DFT results

## La2Co2O5 [Pnma]
r²SCAN+U results
highest phonon frequency: 629 cm-1
mean phonon frequency: 274 cm-1
Debye temperature of the mean phonon frequency: 526 K
widest phonon gap: 31 cm-1
zero point energy: 50.9 meV/atom
isochoric specific heat at 298 K: 0.398 J/(g K)

## BaCu2SnSe4 [Ama2]
r²SCAN+rVV10 results
highest phonon frequency: 248 cm-1
highest longitudinal phonon frequency at gamma: 248 cm-1
mean phonon frequency: 126 cm-1
Debye temperature of the mean phonon frequency: 243 K
widest phonon gap: 16 cm-1
zero point energy: 23.5 meV/atom
measured: Debye temperature 219.4 K (polycrystal, calorimetric, T^3 term of low-temperature heat capacity)

## monoclinic Zr₃Fe [C2/m]
r2SCAN results
highest phonon frequency: 216 cm-1
mean phonon frequency: 139 cm-1
Debye temperature of the mean phonon frequency: 266 K
widest phonon gap: 0 cm-1
zero point energy: 25.8 meV/atom
isochoric specific heat at 298 K: 0.291 J/(g K)

## orthorhombic Ca₅Al₂Si₂N₈ [Pbcn]
r2SCAN results
highest phonon frequency: 992 cm-1
highest longitudinal phonon frequency at gamma: 992 cm-1
mean phonon frequency: 421 cm-1
Debye temperature of the mean phonon frequency: 808 K
widest phonon gap: 32 cm-1
zero point energy: 78.4 meV/atom

## spinel CdCr₂S₄ [Fd3̄m]
r2SCAN results
highest phonon frequency: 389 cm-1
mean phonon frequency: 238 cm-1
Debye temperature of the mean phonon frequency: 456 K
widest phonon gap: 0 cm-1
zero point energy: 44.2 meV/atom
isochoric specific heat at 298 K: 0.448 J/(g K)
measured: Debye temperature 415 K (spinel, 172 to 673 K, calorimetric, heat capacity)

## LiSr4Si4N8F [P4nc]
r2SCAN results
highest phonon frequency: 1124 cm-1
mean phonon frequency: 437 cm-1
Debye temperature of the mean phonon frequency: 839 K
widest phonon gap: 241 cm-1
zero point energy: 81.3 meV/atom
isochoric specific heat at 298 K: 0.520 J/(g K)

## LaNiTeO6 [C2]
r²SCAN+U results
highest phonon frequency: 733 cm-1
highest longitudinal phonon frequency at gamma: 730 cm-1
mean phonon frequency: 371 cm-1
Debye temperature of the mean phonon frequency: 712 K
widest phonon gap: 35 cm-1
zero point energy: 69.0 meV/atom

## ZnTi(SO4)3 [R3c]
r2SCAN results
highest phonon frequency: 1344 cm-1
mean phonon frequency: 509 cm-1
Debye temperature of the mean phonon frequency: 976 K
widest phonon gap: 240 cm-1
zero point energy: 94.7 meV/atom
isochoric specific heat at 298 K: 0.676 J/(g K)

## double perovskite Sr₂CaIrO₆
r2SCAN results
highest phonon frequency: 751 cm-1
mean phonon frequency: 313 cm-1
Debye temperature of the mean phonon frequency: 601 K
widest phonon gap: 130 cm-1
zero point energy: 58.2 meV/atom
isochoric specific heat at 298 K: 0.399 J/(g K)

## orthorhombic BiInO₃ [Pna2₁]
r2SCAN results
highest phonon frequency: 595 cm-1
mean phonon frequency: 278 cm-1
Debye temperature of the mean phonon frequency: 534 K
widest phonon gap: 0 cm-1
zero point energy: 51.8 meV/atom
isochoric specific heat at 298 K: 0.281 J/(g K)

## NiMn2O4 [Imma]
r²SCAN+U results
highest phonon frequency: 654 cm-1
highest longitudinal phonon frequency at gamma: 654 cm-1
mean phonon frequency: 366 cm-1
Debye temperature of the mean phonon frequency: 702 K
widest phonon gap: 0 cm-1
zero point energy: 68.1 meV/atom

## hexagonal Y₃Mg₇Ru [P6₃/mmc]
r2SCAN results
highest phonon frequency: 325 cm-1
mean phonon frequency: 159 cm-1
Debye temperature of the mean phonon frequency: 306 K
widest phonon gap: 0 cm-1
zero point energy: 29.6 meV/atom
isochoric specific heat at 298 K: 0.483 J/(g K)

## rhombohedral Tl(IO₃)₃ [R3̄]
r²SCAN+rVV10 results
highest phonon frequency: 825 cm-1
highest longitudinal phonon frequency at gamma: 814 cm-1
mean phonon frequency: 332 cm-1
Debye temperature of the mean phonon frequency: 637 K
widest phonon gap: 226 cm-1
zero point energy: 61.7 meV/atom

## orthorhombic Al₂TiO₅ [Cmc2₁]
r2SCAN results
highest phonon frequency: 943 cm-1
highest longitudinal phonon frequency at gamma: 943 cm-1
mean phonon frequency: 452 cm-1
Debye temperature of the mean phonon frequency: 867 K
widest phonon gap: 0 cm-1
zero point energy: 84.1 meV/atom

## trigonal Ba₃Bi₂ZnO₉ [P3̄m1]
r2SCAN results
remark: has imaginary modes; may be too low, without LO-TO splitting
highest phonon frequency: 629 cm-1

## orthorhombic ScCoB₄ [Pbam]
r2SCAN results
highest phonon frequency: 1007 cm-1
mean phonon frequency: 508 cm-1
Debye temperature of the mean phonon frequency: 975 K
widest phonon gap: 16 cm-1
zero point energy: 94.5 meV/atom
isochoric specific heat at 298 K: 0.636 J/(g K)

## TaZn2 [P63/mmc]
r2SCAN results
highest phonon frequency: 323 cm-1
mean phonon frequency: 164 cm-1
Debye temperature of the mean phonon frequency: 315 K
widest phonon gap: 0 cm-1
zero point energy: 30.6 meV/atom
isochoric specific heat at 298 K: 0.227 J/(g K)

## D022 TaNi₃ [I4/mmm]
r2SCAN results
highest phonon frequency: 265 cm-1
mean phonon frequency: 187 cm-1
Debye temperature of the mean phonon frequency: 359 K
widest phonon gap: 0 cm-1
zero point energy: 34.8 meV/atom
isochoric specific heat at 298 K: 0.260 J/(g K)

## rock-salt InP [Fm-3m]
r2SCAN results
highest phonon frequency: 271 cm-1
mean phonon frequency: 144 cm-1
Debye temperature of the mean phonon frequency: 276 K
widest phonon gap: 0 cm-1
zero point energy: 26.7 meV/atom
isochoric specific heat at 298 K: 0.326 J/(g K)
measured: InP (F-43m): Debye temperature 321 K

## La3CrWO6S3 [P63/m]
r2SCAN results
highest phonon frequency: 770 cm-1
mean phonon frequency: 295 cm-1
Debye temperature of the mean phonon frequency: 566 K
widest phonon gap: 113 cm-1
zero point energy: 54.9 meV/atom
isochoric specific heat at 298 K: 0.340 J/(g K)

## monoclinic Ta₆S
r2SCAN results
highest phonon frequency: 395 cm-1
mean phonon frequency: 161 cm-1
Debye temperature of the mean phonon frequency: 309 K
widest phonon gap: 47 cm-1
zero point energy: 29.9 meV/atom
isochoric specific heat at 298 K: 0.147 J/(g K)

## Rh2As [Fm-3m]
r2SCAN results
highest phonon frequency: 268 cm-1
mean phonon frequency: 183 cm-1
Debye temperature of the mean phonon frequency: 351 K
widest phonon gap: 18 cm-1
zero point energy: 34.0 meV/atom
isochoric specific heat at 298 K: 0.248 J/(g K)

## tetragonal LaCuGa₃ [I4mm]
r2SCAN results
highest phonon frequency: 234 cm-1
mean phonon frequency: 139 cm-1
Debye temperature of the mean phonon frequency: 267 K
widest phonon gap: 8 cm-1
zero point energy: 25.9 meV/atom
isochoric specific heat at 298 K: 0.291 J/(g K)
measured: Debye temperature 328 K (powder, calorimetric, heat capacity)

## orthorhombic La₂AgBiS₅ [Pnma]
r2SCAN results
highest phonon frequency: 306 cm-1
mean phonon frequency: 156 cm-1
Debye temperature of the mean phonon frequency: 299 K
widest phonon gap: 0 cm-1
zero point energy: 29.0 meV/atom
isochoric specific heat at 298 K: 0.281 J/(g K)